Calculated properties

With DFT-PBEsol, we obtain for CuAlCr$_{4}$S$_{8}$ [F$\bar{4}$3m, cubic] a lattice constant a of 9.828 Å, a density of 3.884 g/cm³, a mean distance to the nearest neighbour of 2.293 Å, a shortest distance from Al to its first shell of neighbours of 2.277 Å and a longest distance from Al to its first shell of neighbours of 2.277 Å. In the lab, it shows a = 9.941 Å (300 K, synchrotron powder XRD).
With PBE0, we obtain for LiCdF$_{3}$ [Pm$\bar{3}$m, cubic] a calculated band gap of 5.05 eV.
With DFT-PBE, we obtain for Ti4GaAl3 [Pmmm] (+0.5% biaxial strain in the (010) plane) a calculated band gap of 0.00 eV.
With DFT-PBE, we obtain for Hg$_{2}$Mn$_{2}$SeTe$_{3}$ [P3m1, trigonal] a density of states within about 0.2 eV of the Fermi level of 0.385 states/eV per atom and a largest spin moment on one atom of 3.113 μB.
Calculations on BaSb2 [P6/mmm] with PBE+D3 yield a bulk modulus of 33 GPa.
With DFT-PBEsol, we obtain for dhcp aluminum (remark: without LO-TO splitting) a top optical phonon of 321 cm-1.
Calculations on a two-dimensional crystal of GeTe (germanium telluride) (in-plane strain: +0.5%, biaxial) with DFT-PBEsol yield an energy relative to the unstrained cell of 0.319 meV/atom and a mean in-plane stress, positive in tension of 0.329 N/m.
Calculations on HfVO$_{4}$ [P$\bar{4}$m2, tetragonal] with WC yield a largest spin moment on one atom of 1.031 μB.